Simulation summary

Within DFT-r2SCAN, Al7Ga [P4/mmm] is found to have a calculated band gap Eg of 0.00 eV.
Within r2SCAN+D4, xenotime-type LuPO4 is found to have a ΔE vs. competing phases of -189 meV atom⁻¹.
Zn2Rh3Y [P6/mmm] was studied in DFT-r2SCAN, where its ΔHf equals -0.54 eV per atom.
ZrHfMg [P4/nmm] was studied in DFT-r2SCAN, where its ΔHf equals 0.00 eV per atom.
Within r2SCAN+rVV10 with independent particles and HSE06's gap, where absorption reaches 1 per μm, Na2HgO2 [I4/mmm] (remark: by direct transitions alone, 0.84 eV above the indirect gap) is found to have a photon energy at which the absorption coefficient reaches 1 μm⁻¹ of 3.74 eV.
AlCoTh [P-62m] was studied in DFT-r2SCAN, where its ρ equals 9.37 g/cm³, its ΔE vs. competing phases equals 11 meV atom⁻¹, its atomisation energy per atom equals 5.17 eV per atom and its total DOS at the Fermi energy equals 0.65 per eV per atom.
AgBiSbAs5P8 [Pnma] was studied in DFT (LDA), where its average volume per atom equals 23.4 Å³/atom.
delafossite AlAgO2 [R-3m] was studied in DFT-r2SCAN, where its splitting between the top two valence bands at the VBM equals 1.59 eV, its minimum CB to CB+1 separation ΔE_min around the CBM equals 4.85 eV, its minimum energy spacing between the highest and second-highest valence bands near the band edge equals 1.35 eV, its energy of the lowest opposite-spin conduction state above the conduction band minimum equals 0.00 eV and its abs(Ev↑ − Ev↓) equals 0.00 eV.
Within DFT-r2SCAN, SnPd2Mg [P63/mmc] is found to have a ΔHf of -0.58 eV per atom.
Within DFT-r2SCAN, In3Pd2 [P-3m1] is found to have an average volume per atom of 20.0 Å³/atom.
Cd2K2O3 [P21/c] was studied in DFT-HSE06, where its magnetic moment equals 0.00 μ_B/atom.
In3SeCl7 [P3m1] was studied in HSE06+D3, where its average volume per atom equals 25.9 Å³/atom.
Within optB86b-vdW, HgGa2Te2Cl4 [P2/m] is found to have a ρ of 4.55 g/cm³.
SnEuKF6 [P-6] was studied in r2SCAN+rVV10, where its ρ equals 5.54 g/cm³, its atomisation energy per atom equals 4.63 eV per atom and its total DOS at the Fermi energy equals 0.49 per eV per atom.
Within r2SCAN+rVV10, In2Hg3Se5I2 [P1] is found to have an average electron effective mass of 0.15 m_e.
As measured, MoO3 (Pnma) has a volume of 12.69 Å³/atom (diffraction). MoO3 [P21] was studied in r2SCAN+D4, where its average volume per atom equals 13.7 Å³/atom.